DFT results

BaFeO3 [I4/mcm]
functional: r2SCAN+U
maximum local magnetic moment: 3.52 Bohr magnetons
μ_0M_s: 0.75 T
absolute DOS spin polarization at EF: 66 %
measured: BaFeO3 (cubic perovskite, Pm-3m): saturation moment per atom 0.7 μB (powder, in a saturating field, magnetisation)

TlMnF₄ [No. 15]
functional: DFT-r2SCAN
remark: the magnetic order is undecided
maximum local magnetic moment: 3.25 Bohr magnetons
μ_0M_s: 0.51 T
energy of the lowest non-ferromagnetic order relative to the ferromagnetic state: 0.0 meV per magnetic atom
measured: TlMnF4 (phase not stated): ordered moment 3.13 μB (for Mn, 1.34 K, neutron powder diffraction)

α-copper iodate
functional: r2SCAN+D4
remark: the magnetic order is undecided
maximum local magnetic moment: 0.70 Bohr magnetons
μ_0M_s: 0.09 T
energy of the lowest non-ferromagnetic order relative to the ferromagnetic state: 0.0 meV per magnetic atom

Mn(BF4)F [P4/n]
functional: r2SCAN+U+rVV10
maximum local magnetic moment: 4.12 Bohr magnetons
μ_0M_s: 0.00 T
energy of the lowest non-ferromagnetic order relative to the ferromagnetic state: -11 meV per magnetic atom

KMn4As3 [P4/mmm]
functional: DFT-r2SCAN
maximum local magnetic moment: 3.96 Bohr magnetons
μ_0M_s: 0.00 T
energy of the lowest non-ferromagnetic order relative to the ferromagnetic state: -387.7 meV per magnetic atom

Li₅EuPbSn [No. 123]
functional: DFT-r2SCAN
maximum local magnetic moment: 6.85 Bohr magnetons
μ_0M_s: 0.00 T
absolute DOS spin polarization at EF: 0.0 %
energy of the lowest non-ferromagnetic order relative to the ferromagnetic state: -40 meV per magnetic atom

Gd2BiO3Cl3 [Pmmn]
functional: DFT-PBE
maximum local magnetic moment: 6.79 Bohr magnetons
μ_0M_s: 0.00 T
energy of the lowest non-ferromagnetic order relative to the ferromagnetic state: -3 meV per magnetic atom

Na4Mn4P3N [Cmcm]
functional: DFT-r2SCAN
maximum local magnetic moment: 3.72 Bohr magnetons
μ_0M_s: 0.00 T
energy of the lowest non-ferromagnetic order relative to the ferromagnetic state: -530.2 meV per magnetic atom

nickel orthotellurate [No. 146]
functional: DFT-r2SCAN
maximum local magnetic moment: 1.64 Bohr magnetons
μ_0M_s: 0.23 T
energy of the lowest non-ferromagnetic order relative to the ferromagnetic state: -17 meV per magnetic atom
measured: ordered moment 1.93 μB (for Ni, taken as equal on the three Ni sites, at 1.5 K, by neutron diffraction, on a powder)

Ag₂FeO₄ [No. 227]
functional: r2SCAN+rVV10
maximum local magnetic moment: 1.38 Bohr magnetons
μ_0M_s: 0.00 T
energy of the lowest non-ferromagnetic order relative to the ferromagnetic state: -11 meV per magnetic atom

rock-salt EuSe [Fm-3m]
functional: r2SCAN+rVV10
maximum local magnetic moment: 6.83 Bohr magnetons
μ_0M_s: 1.45 T
absolute DOS spin polarization at EF: 93 %
energy of the lowest non-ferromagnetic order relative to the ferromagnetic state: 22 meV per magnetic atom
measured: ordered moment 6.96 μB (NaCl type, for Eu, extrapolated to 0 K), saturation magnetisation 1.32 T

lithium chromium oxide [No. 160]
functional: r2SCAN+rVV10
maximum local magnetic moment: 2.36 Bohr magnetons
μ_0M_s: 0.00 T
energy of the lowest non-ferromagnetic order relative to the ferromagnetic state: -79 meV per magnetic atom
measured: LiCrO2 (R-3m): ordered moment 2.68 μB (for Cr, give or take 0.13)

BaNdMn₂O₆ [No. 123]
functional: DFT-PBE
remark: 4f moments left out
maximum local magnetic moment: 2.74 Bohr magnetons
μ_0M_s: 0.00 T
absolute DOS spin polarization at EF: 0.0 %
energy of the lowest non-ferromagnetic order relative to the ferromagnetic state: -10 meV per magnetic atom

CuCd₂O₂Cl₂ [No. 139]
functional: r2SCAN+rVV10
maximum local magnetic moment: 0.52 Bohr magnetons
μ_0M_s: 0.00 T
energy of the lowest non-ferromagnetic order relative to the ferromagnetic state: -100 meV per magnetic atom

Y6Co2B [Immm]
functional: DFT-PBEsol
maximum local magnetic moment: 0.69 Bohr magnetons
μ_0M_s: 0.00 T
absolute DOS spin polarization at EF: 0.0 %
energy of the lowest non-ferromagnetic order relative to the ferromagnetic state: -5 meV per magnetic atom

K₂MgFeF₆ [No. 123]
functional: DFT-r2SCAN
maximum local magnetic moment: 3.40 Bohr magnetons
μ_0M_s: 0.00 T
energy of the lowest non-ferromagnetic order relative to the ferromagnetic state: -235 meV per magnetic atom

NaFe3(SO4)2(OH)6 [R-3m]
functional: DFT-r2SCAN
remark: the magnetic order is undecided
maximum local magnetic moment: 3.95 Bohr magnetons
μ_0M_s: 0.23 T
energy of the lowest non-ferromagnetic order relative to the ferromagnetic state: -106 meV per magnetic atom

LiTi₄MnBi₂ [No. 140]
functional: DFT-r2SCAN
remark: the magnetic order is undecided
maximum local magnetic moment: 2.26 Bohr magnetons
μ_0M_s: 0.00 T
absolute DOS spin polarization at EF: 0.0 %
energy of the lowest non-ferromagnetic order relative to the ferromagnetic state: -1 meV per magnetic atom

Rb₂CuFeF₆ [No. 225]
functional: DFT-r2SCAN
maximum local magnetic moment: 3.90 Bohr magnetons
μ_0M_s: 0.00 T
energy of the lowest non-ferromagnetic order relative to the ferromagnetic state: -9 meV per magnetic atom

lepidocrocite (iron(III) oxide-hydroxide) [No. 36]
functional: r2SCAN+U+rVV10
maximum local magnetic moment: 3.97 Bohr magnetons
μ_0M_s: 0.00 T
energy of the lowest non-ferromagnetic order relative to the ferromagnetic state: -106 meV per magnetic atom
measured: FeO(OH) (α (goethite), Pnma): ordered moment 4 μB (for Fe); FeO(OH) (goethite, Pnma): saturation magnetisation 0.0025 T (weak moment from uncompensated spins at vacancies)

Li₂CuBr₄ [No. 12]
functional: DFT-r2SCAN
maximum local magnetic moment: 0.50 Bohr magnetons
μ_0M_s: 0.00 T
energy of the lowest non-ferromagnetic order relative to the ferromagnetic state: -10 meV per magnetic atom

Ca₂RuO₃Cl [No. 7]
functional: r2SCAN+rVV10
maximum local magnetic moment: 0.55 Bohr magnetons
μ_0M_s: 0.00 T
energy of the lowest non-ferromagnetic order relative to the ferromagnetic state: -3 meV per magnetic atom

ScCrO3 [R3c]
functional: r2SCAN+U
maximum local magnetic moment: 2.38 Bohr magnetons
μ_0M_s: 0.00 T
energy of the lowest non-ferromagnetic order relative to the ferromagnetic state: -3 meV per magnetic atom
measured: ScCrO3 (Pnma): ordered moment 2.7 μB (for Cr, 1.5 K, neutron powder diffraction)

MnRhSi [No. 189]
functional: DFT-PBE
maximum local magnetic moment: 3.45 Bohr magnetons
μ_0M_s: 1.06 T
absolute DOS spin polarization at EF: 40 %
energy of the lowest non-ferromagnetic order relative to the ferromagnetic state: 56 meV per magnetic atom